DFT-PBE run on PrLiOS (P4/nmm) finished: largest spin moment on one atom = 1.942 μB
DFT-PBE run on KNaNiF4 (Fmm2) finished: largest spin moment on one atom = 1.584 μB
DFT-PBE run on nickel orthosilicate spinel, spins ferromagnetic finished: largest spin moment on one atom = 1.576 μB [expt.: Ni2SiO4 (Pnma): ordered moment 2.03 μB (for Ni, 2 K, neutron powder diffraction)]
DFT-r2SCAN run on NaCrTe2 (R-3m) finished: largest spin moment on one atom = 3.339 μB